DFT results

With r2SCAN, we obtain for MgHgSi2P4 (I-4) (temperature: 900, carriers: holes, doping: 19) a best-to-worst-axis S²σ ratio at 900 K from AMSET, at the hole concentration that maximises the best-axis S²σ of 1.2, a p-type zT_max at 900 K for an assumed κ_lat of 1.53, a hole deformation potential of 1.4 eV, an ε_∞ (AMSET input) of 9.7, a static dielectric constant used in AMSET of 12.7 and an effective POP energy of 34 meV.

Calculations on CaCoTi(PO₄)₃ (R3c) with r²SCAN+U (remark: without scattering by spins) yield a κ_L along a at 300 K (BTE, r2SCAN+U) of 1.95 W m-1 K-1, a lattice contribution to the thermal conductivity along b at 300 K (Peierls–Boltzmann equation, r2SCAN with a Hubbard U correction) of 1.95 W m-1 K-1, a phonon thermal conductivity in the c direction at 300 K from the BTE with r2SCAN+U force constants of 1.89 W m-1 K-1, a lattice thermal conductivity along the most conductive direction at 300 K (BTE, r2SCAN+U) of 1.95 W m-1 K-1 and a directionally averaged isotopically pure lattice thermal conductivity κ_lat at 300 K from the Boltzmann transport equation with r²SCAN+U of 1.93 W m-1 K-1.

Calculations on GdHI₂ (P6₃/mmc) with HSE06 (remark: without spin-orbit coupling) yield an electron Fermi-surface complexity factor calculated with the HSE06 hybrid functional of 7.2, a HSE06 conduction-band effective mass in the light-mass direction of 0.50 m_e, a maximum eigenvalue of the electron effective mass tensor at the HSE06 level of 1.65 m_e, a HSE06 minimum direct CB1–CB2 splitting near the CBM of 0.00 eV, an assured Fermi surface complexity factor for electrons from HSE06 of 4.6 and an assured DOS mass m_d* for electrons from HSE06 of 2.50 m_e.

Calculations on ordered Mg₂In₂.₅Ga₀.₅ (P1̄) with anisotropic Eliashberg theory in r²SCAN yield a T_c (anisotropic Eliashberg, r2SCAN, any SOC correction included) of 1.7 K.

With r2SCAN, we obtain for BaSn2 (P63/mmc) a ρ(300 K) of 55 micro-ohm cm.

Calculations on MnPtAsO₆ (P3̄1c) with r2SCAN yield a density of 7.61 g/cm^3, an E_hull (compound itself excluded from the hull) of 54 meV/atom and a cohesive energy per atom of 4.46 eV/atom.

With r2SCAN, we obtain for HfZrNiP (P2₁/m) an average volume per atom of 16 Å3/atom.

With PBEsol, we obtain for AlAs an incompressibility of 72 GPa. In experiments on it, the bulk modulus is 74 GPa (X-ray diffraction in a diamond anvil cell).

Calculations on the (101̄1) surface plane of SrBe₃O₄ (P6̄2c) with r2SCAN yield a surface energy per unit area of 1.3 J/m².

Calculations on Tm₂Sc₃S₆ (C2/m) with r2SCAN yield a r2SCAN square-wire resistivity ρ (w = 8 nm, T = 300 K, any SOC correction included) of 46.1 micro-ohm cm, an electron Drude lifetime τ_D at T = 300 K from r2SCAN, with spin–orbit correction if any of 9.4 fs, a phonon-limited resistivity at 77 K from the Ziman formula (r2SCAN, including any spin-orbit correction) of 3.52 micro-ohm cm, a r2SCAN plasma energy including any spin-orbit correction of 4.32 eV, a relative increase in electron-phonon resistivity with temperature at 300 K in r²SCAN (spin-orbit correction included, if any) of 0.379 % per K and a resistivity anisotropy ρ_max/ρ_min of 1.37.

Calculations on AgCdInS₃ (Cm) with r²SCAN+rVV10 yield a shear elastic modulus of 14 GPa and a Young's modulus (Y) of 38 GPa.

Calculations on La3P2S (Immm) with r2SCAN yield a r2SCAN square-wire resistivity ρ (w = 8 nm, T = 300 K, any SOC correction included) of 41.0 micro-ohm cm, a Drude relaxation time at 300 K of 17.4 fs, a phonon-limited resistivity at 77 K from the Ziman formula (r2SCAN, including any spin-orbit correction) of 2.64 micro-ohm cm, a plasma energy ħω_p (r2SCAN) of 3.77 eV, a relative increase in electron-phonon resistivity with temperature at 300 K in r²SCAN (spin-orbit correction included, if any) of 0.374 % per K and a r2SCAN electrical resistivity anisotropy ratio (max/min, including any SOC correction) of 1.07.

Calculations on the (11-28) surface of Sr3SbBO3 (P63/mmc) with r²SCAN+rVV10 yield an ionization potential (IP) of 3.3 eV.

With r²SCAN, from the optical spectrum, we obtain for SrYPd (P2₁/c) a plasma frequency of the conduction electrons of 2.07 eV.

With r2SCAN, we obtain for Sc₂VRe₃ (R3̄m) a shear elastic modulus of 79 GPa and a Young's modulus (Y) of 209 GPa.

With r²SCAN+rVV10, we obtain for Sc₃SbTe₂ (Immm) an average volume per atom of 25 Å3/atom.